Formula & Symmetry & Method & Volume [Å³/atom] & measured \\
\hline
orthorhombic Y2O2(CO3) & Cmcm, no. 63 & DFT (r2SCAN) & 12 & - \\
L10 PdCd & - & DFT-PBEsol & 16 & volume 16.64 Å³/atom (diffraction) \\
double perovskite Ba2MnMoO6 & Fm-3m & r2SCAN+U & 14 & volume 13.69 Å³/atom (diffraction) \\
monoclinic ordered Zr0.5Ti0.5Sb & P21, no. 4 & DFT (r2SCAN) & 21 & - \\
rhombohedral YCo3 & R-3m, no. 166 & DFT-PBE & 15 & volume 14.77 Å³/atom (diffraction) \\
ZrSi2-type LuGe2 & - & DFT (r2SCAN) & 20 & - \\
rhombohedral CaMg2Cl6 & R-3, no. 148 & r2SCAN+rVV10 & 24 & - \\
rhombohedral InZrS2 & R-3m, no. 166 & DFT (r2SCAN) & 25 & - \\